Simulation summary

| crystal | symmetry | theory | incompressibility [GPa] | measured |
|---|---|---|---|---|
| MgCdIn4S8 | F-43m | PET-OMAD-S (machine-learned potential) | 68 | - |
| rhombohedral germanium telluride | - | LDA | 48 | bulk modulus = 36.7 GPa (resonant ultrasound spectroscopy at room temperature) |